Calculated properties

rigid-ion Morse (force field) predicts that BaTiO3 in Amm2, #38 (+1.5% (001) biaxial strain) (remark: doubtful) has a volume of 13.1 Å³ per atom. Measurements on unstrained BaTiO3 (Amm2) find a volume of 12.87 Å³/atom (diffraction).

DFT (PBE) predicts that NaLiI6O16 in P-4, #81 (+0.8% (100) biaxial strain) (remark: doubtful: the cell may not be fully relaxed) has a volume of 16.6 Å³ per atom.